Computed values

LiCdN (R3m, #160) / r2SCAN meta-GGA / formation energy from the elements -0.25 eV per atom
Sc3ZrO (Pm-3m, #221) / PET-OMAD-S (machine-learned potential) / volume 17.9 Å^3/atom
MoFe2AlN (P4/mmm, #123) / r²SCAN+rVV10 / DOS near EF (about ±0.2 eV) 0.423 states/eV per atom / spin polarisation of the electronic states near the Fermi level -83.74 % / highest spin moment of any atom 2.278 μ_B
Er3Sb2Te (P-3m1, #164) / HSE06 hybrid DFT / DOS near EF (about ±0.2 eV) 0.291 states/eV per atom / spin polarisation of the electronic states near the Fermi level -1.70 % / highest spin moment of any atom 3.022 μ_B
SbI3Br2Cl6 (P-1), at 3 GPa / HSE06+D3(BJ) / calculated electronic band gap 2.01 eV
hcp Au (P63/mmc) / SG4 / lowest optical-branch frequency at the BZ center (negative for an imaginary mode) 42.45 1/cm
AlB2-type ZrB2 (P6/mmm, #191), biaxial ε∥ = +1%, (10-10) plane / MACE-MPA-0 (machine-learned potential) (remark: without LO-TO splitting) / ω_max(Γ) 724 1/cm
CaSnSeTe (Pmm2, #25) / LAK / CBM effective mass 0.24 mₑ
InGaAl3N5 (Imm2) / revTPSS (remark: doubtful) / hole effective mass (harmonic mean over directions) 0.547 mₑ
SnAlF5 (Immm, #71) / HSE06 hybrid DFT / volume 15.0 Å^3/atom
H3OI (R3m, #160) / SCAN+rVV10 (remark: doubtful: it relaxed to a cell whose proportions differ from the given one's by over 8%) / formation energy from the elements -0.78 eV per atom
Mo4AlSiN2 (P-6m2, #187) / r2SCAN meta-GGA / calculated density 7.766 g/cm3 / average distance from each atom to its closest neighbor 2.296 Å / unit cell dimension a 2.844 Å / lattice parameter c 14.25 Å / mean Mo-site bond distance (CN = 3) 2.159 Å
B2Al4P5As (P3m1, #156), +1.5% biaxial strain in (0001), no Poisson relaxation / r2SCAN meta-GGA / calculated electronic band gap 0.88 eV
Ta3Cr2 (I4/mmm), on the lattice of Ta3Mo2 / HSE06 hybrid DFT / calculated electronic band gap 0.00 eV
TaMo2SiC4 (P3m1, #156) / r²SCAN+SOC / formation energy from the elements 0.14 eV per atom
VMn2 (I4/mmm, #139) / BLYP / formation energy from the elements -0.10 eV per atom
ordered Hf0.75Ti0.25C (I4/mmm, #139) / r²SCAN+SOC / formation energy from the elements -1.08 eV per atom
PbSnSSe (R3m, #160), biaxial ε∥ = -3%, (0001) plane / DFT (PBEsol) / energy relative to the unstrained structure 12.28 meV atom⁻¹ / mean in-plane stress (negative in compression) -2.469 GPa
KRbI2O6 (Pm) / r²SCANh / calculated electronic band gap 3.61 eV
AlPS3 (C2/m, #12) / r²SCAN+D3(BJ) / calculated density 2.309 g/cm3 / average distance from each atom to its closest neighbor 2.213 Å / unit cell dimension a 16.49 Å / b 3.260 Å / lattice parameter c 9.515 Å / lattice angle β of the conventional cell 119.9 degrees
LiZrIrPb (F-43m) / DFT-LDA / hole effective mass (harmonic mean over directions) 0.621 mₑ
Ba2AgSb (R3m) / DFT (PBEsol) / elastic stiffness coefficient c13 12.82 GPa / elastic stiffness coefficient c33 28.32 GPa / elastic stiffness coefficient c44 10.52 GPa / Poisson's ratio from the Hill-averaged bulk and shear moduli 0.302 / polycrystalline longitudinal elastic wave velocity vl 2.509 km/s / transverse sound velocity vt of the polycrystalline aggregate 1.335 km/s
beta-BeO, uniaxial strain ∥ [100]: +3% / HISS / calculated direct gap Eg,dir 10.19 eV [expt.: unstrained BeO (wurtzite, P63mc): band gap = 10.5 eV (approximate value)]
orthorhombic PtSi (Pnma) / DFT (PBEsol) / volume 14.9 Å^3/atom [expt.: volume = 14.95 Å³/atom (diffraction)]
PdLiIn2 (Fm-3m) / MACE-MPA-0 (machine-learned potential) (remark: without LO-TO splitting) / ω_max(Γ) 287 1/cm
VS2 (R3m, #160) / rVV10 / lowest optical-branch frequency at the BZ center (negative for an imaginary mode) 197.2 1/cm
Y2ZrScP2 (Immm, #71), biaxial ε∥ = +1.6%, (001) plane / r2SCAN meta-GGA / unit cell dimension a 4.084 Å / b 4.108 Å / lattice parameter c 15.24 Å / calculated density 4.883 g/cm3 / average distance from each atom to its closest neighbor 2.873 Å / shortest center-to-vertex distance in the Sc coordination polyhedron 2.842 Å
SrGaB2S2O4 (P-1, #2) / r2SCAN meta-GGA / calculated electronic band gap 0.00 eV
Sr2Ca2Ru4SiGe3 (I4mm) / r2SCAN meta-GGA / volume 21.8 Å^3/atom
RbKLiBi (P21/m, #11) / DFT (PBEsol) / polycrystalline shear modulus in the Voigt-Reuss-Hill approximation 7.32 GPa / VRH Young's modulus 18.54 GPa / maximum zone-centre phonon frequency ω_max of the modelled cell 415.1 1/cm / mixing enthalpy with respect to Cmcm Rb2LiBi and Cmcm K2LiBi 0.542 meV atom⁻¹ / Poisson's ratio from the Hill-averaged bulk and shear moduli 0.266 / polycrystalline longitudinal elastic wave velocity vl 2.490 km/s
Au2GaSb (R-3m, #166) / DFT (PBEsol) / Debye temperature ΘD from the average sound velocity 152.4 K
MgPt2In (I4/mmm, #139), biaxial ε∥ = -3%, (001) plane / HSE06 hybrid DFT / volume 16.0 Å^3/atom